Computed values

Ge4Se3Te (space group Pm), -3.6% biaxial strain in the (001) plane | rev-vdW-DF2 | average volume per atom: 23.5 A^3/atom
tetragonal CuAlO2 (space group I-42d, tetragonal), +2.4% biaxial strain in the (001) plane | PBEsol | average volume per atom: 11.0 A^3/atom; vs lab value: unstrained CuAlO2 (R-3m): volume = 10.04 Å³/atom (diffraction)
trigonal ordered HfS1.5Se0.5 (space group P3m1, trigonal) | PBE+D3(BJ) | average volume per atom: 22.5 A^3/atom
monoclinic ordered Mg0.5Zn0.5O (space group Cm, monoclinic), +1.2% uniaxial strain along [010] | SevenNet-0 (machine-learned potential) | average volume per atom: 12.4 A^3/atom
α-SnO (space group P4/nmm, tetragonal) | r²SCAN+rVV10 | average volume per atom: 17.2 A^3/atom; vs lab value: volume = 17.46 Å³/atom (diffraction)
B8 FeO (space group P63/mmc, hexagonal), +4.5% uniaxial strain along [11-20] | PET-OMat-S (machine-learned potential) (remark: doubtful: it relaxed to a cell whose proportions differ from the given one's by over 8%) | average volume per atom: 11.0 A^3/atom; vs lab value: unstrained FeO (R-3m): volume = 10.04 Å³/atom (12 K, diffraction)
trigonal ZrSi5Ge6 (space group P3m1, trigonal) | r²SCAN | average volume per atom: 22.5 A^3/atom
trigonal RuCoNiSi6 (space group P3m1, trigonal), +1% uniaxial strain along [1-100] | SevenNet-l3i5 (machine-learned potential) | average volume per atom: 13.7 A^3/atom
trigonal Ti2Si3C3Sn2 (space group P3m1, trigonal) | PBEsol | average volume per atom: 15.2 A^3/atom
alpha-Si3N4, +1% biaxial strain in the (11-20) plane | MACE-MPA-0 (machine-learned potential) | average volume per atom: 10.8 A^3/atom; vs lab value: unstrained Si3N4 (P31c): volume = 10.49 Å³/atom (diffraction)
rhombohedral NiO (space group R-3m, rhombohedral) | revTPSS | average volume per atom: 9.0 A^3/atom; vs lab value: NiO (Fm-3m): volume = 9.08 Å³/atom (diffraction)
orthorhombic SrCo2O3 (space group Cmmm, orthorhombic), -0.8% biaxial strain in the (010) plane | PBE | average volume per atom: 13.3 A^3/atom
chlorargyrite (AgCl), at 1 GPa | GFN1-xTB (tight binding) | average volume per atom: 21.4 A^3/atom; vs lab value: AgCl (Fm-3m) at ambient pressure: volume = 21.33 Å³/atom (diffraction)
tetragonal ZrOSe (space group I-4m2, tetragonal) | PBEsol | average volume per atom: 19.8 A^3/atom
rhombohedral Ti2PtNiSn2 (space group R3m, rhombohedral) | PBEsol | average volume per atom: 18.2 A^3/atom
tetragonal ordered Mg0.2Hg0.8Te (space group I-4m2, tetragonal) | PBE | average volume per atom: 37.0 A^3/atom
tetragonal Fe5Co3Pt2 (space group P4/mmm, tetragonal), -3% biaxial strain in the (001) plane | PBEsol | average volume per atom: 11.7 A^3/atom
cubic ordered Ga0.25Sc0.75N (space group P-43m, cubic) | PBE | average volume per atom: 14.0 A^3/atom
orthorhombic ordered In0.5Ga0.5Se (space group Pmn21, orthorhombic) | PBEsol | average volume per atom: 23.7 A^3/atom
hexagonal Sn3Sb4 (space group P63/m, hexagonal) | LDA | average volume per atom: 36.9 A^3/atom
beta-In2Se3 (space group R-3m), +3% biaxial strain in the (0001) plane | PBE+D3(BJ) | average volume per atom: 25.4 A^3/atom; vs lab value: unstrained In2Se3 (R-3m): volume = 27.85 Å³/atom (diffraction)
trigonal CdZnSeTe (space group P3m1, trigonal), -3% uniaxial strain along [1-100] | PET-MAD-S 1.6 (machine-learned potential) | average volume per atom: 28.3 A^3/atom
monoclinic HfWTi2Si4 (space group Pm, monoclinic), -1.5% biaxial strain in the (001) plane | PET-MAD-S 1.6 (machine-learned potential) | average volume per atom: 14.7 A^3/atom
hexagonal TiCoGe (space group P-62m, hexagonal), -0.8% biaxial strain in the (0001) plane | PBEsol | average volume per atom: 13.2 A^3/atom
RuCo3Si4 (space group R3), +1% biaxial strain in the (0001) plane | PBE | average volume per atom: 11.7 A^3/atom
orthorhombic WTa (space group Cmmm, orthorhombic) | PBE | average volume per atom: 17.0 A^3/atom
rhombohedral LaAlO3 (space group R-3c, rhombohedral) | MACE-MPA-0+D3(BJ) (machine-learned potential) | average volume per atom: 10.9 A^3/atom; vs lab value: volume = 10.85 Å³/atom (diffraction)
trigonal Hf4Al2CN (space group P-3m1, trigonal) | PBE | average volume per atom: 16.3 A^3/atom
cubic VN (space group Fm-3m, cubic) | PBE | average volume per atom: 8.8 A^3/atom; vs lab value: volume = 8.82 Å³/atom (293 K, diffraction)
hexagonal RhCu (space group P-6m2, hexagonal) | PBEsol | average volume per atom: 12.7 A^3/atom
rhombohedral CdMnO2 (space group R-3m, rhombohedral) | SevenNet-l3i5 (machine-learned potential) | average volume per atom: 12.5 A^3/atom
zircon-type LuPO4 (space group I41/amd, tetragonal) | SevenNet-l3i5 (machine-learned potential) | average volume per atom: 11.6 A^3/atom; vs lab value: volume = 11.44 Å³/atom (298 K, diffraction)